First-principles data

Crystal & Space group & System & Theory & V/N [Å^3/atom] & experiment \\
\hline
tetragonal BaNi$_{2}$As$_{2}$ & #139 & P = 3 GPa & DFT-PBE & 19.6 & - \\
B2 RuAl & Pm-3m & - & DFT (LDA) & 12.9 & volume = 13.39 Å³/atom (diffraction) \\
rhombohedral BiSbSeTe$_{2}$ & #160 & - & PET-OMat-S+D3(BJ) (machine-learned potential) & 30.6 & - \\
hexagonal ordered PdTe$_{0.5}$Se$_{0.5}$ & #187 & - & SevenNet-l3i5 (machine-learned potential) & 24.7 & - \\